We ran r2SCAN+D3(BJ) on YNbSe₂Te₂ (space group P6̄m2) and found that its volume per atom is 27 Å3/atom.

When ZrV₂N₃ (space group I4/mmm) is calculated with SevenNet-0 (machine-learned potential), the volume per atom is 10 Å3/atom.

When MnFe₂Pt₄Ni₅ (space group P4mm) (uniaxial [001] strain of -3%) is calculated with PBEsol, the volume per atom is 12 Å3/atom.

We ran rigid-ion Morse (force field) on BaSr₂O₃ (space group P3̄m1) (P3̄m1 atomic arrangement with 33% mixed pairs) and found that its volume per atom is 18 Å3/atom.

We ran PBEsol on AgNO₃ (space group R3c) (uniaxial [0001] strain of +1%) and found that its volume per atom is 13 Å3/atom. As measured, unstrained AgNO3 (Pbca) has a volume of 12.97 Å³/atom (diffraction).

When LiGaAsCl (space group I2₁2₁2₁) is calculated with PBEsol, the volume per atom is 22 Å3/atom.

We ran PBE on Al3BAs4 (space group Cm) and found that its volume per atom is 21 Å3/atom.

When ordered Hf₀.₅Ti₀.₅O₂ (space group I4̄m2) is calculated with r2SCAN, the volume per atom is 13 Å3/atom.

We ran PBE+U on AuCdVF₆ (space group P3̄1c) and found that its volume per atom is 15 Å3/atom.

When Co₂PtNi (space group Pmmm) is calculated with LDA, the volume per atom is 11 Å3/atom.

When epsilon-Ag₃Sn (space group Pmmn) ((001) in-plane biaxial strain of -1.5%) is calculated with PBE, the volume per atom is 19 Å3/atom. When unstrained Ag3Sn (Pmmn) is measured, the volume is 18.49 Å³/atom (diffraction).

We ran PBEsol on TiN (space group P6₃/mmc) and found that its volume per atom is 10 Å3/atom. When TiN (Fm-3m) is measured, the volume is 9.49 Å³/atom (diffraction).

When Sn₃Pb₅Si₄ (space group P3m1) is calculated with PET-MAD-S 1.6 (machine-learned potential) (remark: doubtful: it relaxed to a cell whose proportions differ from the given one's by over 8%), the volume per atom is 31 Å3/atom.

When Nb₂WVO₈ (space group C2/m) ((100) in-plane biaxial strain of +1.6%) is calculated with PBE (remark: not the ground state), the volume per atom is 12 Å3/atom.

We ran PBEsol on ZrPtSi₄ (space group Amm2) and found that its volume per atom is 15 Å3/atom.

We ran MACE-MPA-0 (machine-learned potential) on AgInBr₂ (space group P3̄m1) ((0001) in-plane biaxial strain of +3%) and found that its volume per atom is 31 Å3/atom.

We ran PBEsol on AgInSe₂ (space group R3̄m) and found that its volume per atom is 22 Å3/atom. In the lab, AgInSe2 (I-42d) shows a volume of 27.27 Å³/atom (diffraction).

When ordered Ta₀.₇₅Nb₀.₂₅C (space group Cmmm) (uniaxial [010] strain of -3%) is calculated with rev-vdW-DF2, the volume per atom is 11 Å3/atom.

When AgInOS (space group P3m1) (under an applied pressure of 2 GPa) is calculated with PET-OMat-S (machine-learned potential), the volume per atom is 20 Å3/atom.

When HfZrTi₂O₈ (space group Pmm2) (uniaxial [001] strain of +3.6%) is calculated with MACE-MPA-0+D3(BJ) (machine-learned potential), the volume per atom is 13 Å3/atom.

When Al ((001) in-plane biaxial strain of -1%) is calculated with PBEsol+D3(BJ), the volume per atom is 15 Å3/atom. Measurements on unstrained Al (Fm-3m) find a volume of 16.60 Å³/atom (diffraction).

We ran GFN1-xTB (tight binding) on ordered Hf₀.₂₅Ti₀.₇₅O₂ (space group Cmmm) ((001) in-plane biaxial strain of +0.5%) and found that its volume per atom is 10 Å3/atom.

When InSb is calculated with PBE, the volume per atom is 36 Å3/atom. Experiment gives InSb (F-43m) a volume of 33.98 Å³/atom (diffraction).

We ran PET-OMAD-S (machine-learned potential) on Pb₃HgSe₄ (space group R3m) and found that its volume per atom is 35 Å3/atom.